formula; space group; system; functional; result; experimental value
Au2PdTa; Pmmn, no. 59; on the lattice of TaPt2Pd; PBEsol+DMFT; theoretical band gap 0.00 eV; -
AsNb3P3Ta; Cm, no. 8; at 15 GPa; r²SCAN; theoretical band gap 0.00 eV; -
Ag4In3Sn3; P3m1; -; DFT-LDA; density of states within about 0.2 eV of the Fermi level 0.352 states/eV per atom; -
InGaAlSb3; Cm; -; GGA-PBEsol; bulk modulus 49 GPa; -
RuSeTeTi6; P-62m, no. 189; -; GGA-PBEsol; bulk modulus 140 GPa; -
Sc2PtPdGa2; P-6m2; -; GGA-PBEsol; "elastic constant C33 146.4 GPa; elastic constant C44 38.99 GPa; Poisson's ratio (Hill average) 0.320; longitudinal speed of sound in a polycrystal 4.725 km/s; transverse speed of sound in a polycrystal 2.430 km/s; elastic Debye temperature 317.3 K"; -
SeSn2Te; Pmn2_1, no. 31; on the lattice of Ge2SeTe; r2SCAN+rVV10; density of states within about 0.2 eV of the Fermi level 0.057 states/eV per atom; -
C7H7BrN2S; P-1, no. 2; at 1 GPa; rVV10; volume 10.9 Å³ per atom; C7H7BrN2S (P-1) at ambient pressure: volume 11.90 Å³/atom (100 K, diffraction)